Calculated properties

[r2SCAN meta-GGA] VFeSb [F-43m]: cell volume per atom = 15.9 Å³ per atom
[DFT (PBEsol)] In₃NPAs [Imm2, no. 44]: cell volume per atom = 22.5 Å³ per atom
[DFT-LDA] ordered In₄Se₂.₇₅S₀.₂₅ [Pm, no. 6]: cell volume per atom = 25.9 Å³ per atom
[DFT (PBE)] ordered In₀.₇₅Ga₀.₂₅P [P1, no. 1]: cell volume per atom = 25.0 Å³ per atom
[r²SCAN+rVV10] PbSb2O6-type SrSb2O6 [P-31m]: cell volume per atom = 14.3 Å³ per atom; vs measured: volume 14.35 Å³/atom (294 K, diffraction)
[DFT (PBE)] LiBiO3 [R-3c]: cell volume per atom = 12.4 Å³ per atom
[PBE+D3(BJ)] zinc blende BP: cell volume per atom = 11.5 Å³ per atom; vs measured: volume 11.68 Å³/atom (diffraction)
[r2SCAN meta-GGA] NbP [I4₁md, no. 109]: cell volume per atom = 15.9 Å³ per atom